According to r2SCAN, hexagonal CaLaNi₈C₂ [P6/mmm, #191] has a V/N of 12 Å³/atom.
According to r2SCAN+U, rhombohedral NbV₃O₆ [R3̄, #148] has a V/N of 11 Å³/atom.
At the r2SCAN level, orthorhombic Ti₃NTe [Cmcm, #63] shows a V/N of 15 Å³/atom.
At the r2SCAN+U level, orthorhombic LiAlVO₄ [Imma, #74] shows a V/N of 10 Å³/atom.
At the PBE level, orthorhombic Ti₃Co [Cmcm, #63] shows a V/N of 15 Å³/atom.
According to PBE, monoclinic LiMgSi₃N₅ [P2₁, #4] has a V/N of 10 Å³/atom.
At the r2SCANh level, alpha-NaFeO2-type SrHfN₂ [R3̄m, #166] shows a V/N of 14 Å³/atom.
According to r2SCAN+U, PbMnF6 [R-3] has a V/N of 15 Å³/atom.
As measured, TmFeO3 (Pnma) has a volume of 11.10 Å³/atom (diffraction). At the HSE06 level, orthoferrite TmFeO₃ shows a V/N of 11 Å³/atom.
At the PBEsol level, tetragonal LiRhSiO₄ [P4₁22, #91] shows a V/N of 10 Å³/atom.
According to r2SCAN, monoclinic In₂ZrI₆ [P2₁/c, #14] has a V/N of 42 Å³/atom.
As measured, BP (F-43m) has a volume of 11.77 Å³/atom (diffraction). At the PBE level, zinc-blende BP shows a V/N of 12 Å³/atom.
According to r2SCAN, orthorhombic Li₇Cu₂Ga [Imma, #74] (treated as non-magnetic) has a V/N of 15 Å³/atom.
According to r2SCAN, hexagonal RuRh₆B₃ [P6₃mc, #186] has a V/N of 12 Å³/atom.
Measurements on ZrO2 (P21/c) find a volume of 11.72 Å³/atom (diffraction). According to HSE06, orthorhombic-II ZrO₂ has a V/N of 10 Å³/atom.
At the r2SCAN level, tetragonal YSnP₂ [P4/nmm, #129] shows a V/N of 23 Å³/atom.
According to r2SCAN, Ni2SnTe [P-6m2] has a V/N of 17 Å³/atom.
According to PBE, monoclinic DyMg₄ [P2₁/m, #11] (treated as non-magnetic) has a V/N of 24 Å³/atom.
According to r2SCAN, trigonal Lu₂YPt₂ [P3m1, #156] has a V/N of 23 Å³/atom.
According to r2SCAN, tetragonal Zr₆NiSi₂ [I4/m, #87] has a V/N of 19 Å³/atom.
At the r2SCAN level, tetragonal K₂ZnTe₂ [I4/mmm, #139] shows a V/N of 62 Å³/atom.
According to r2SCAN+U, CsNiCrF6 [Imma] has a V/N of 15 Å³/atom.
According to r2SCAN+D4, monoclinic ScNbS₂Br₅ [C2/m, #12] has a V/N of 28 Å³/atom.
At the HSE06 level, tetragonal Bi₂Ti₂O₅Se₂ [I4/mmm, #139] shows a V/N of 18 Å³/atom.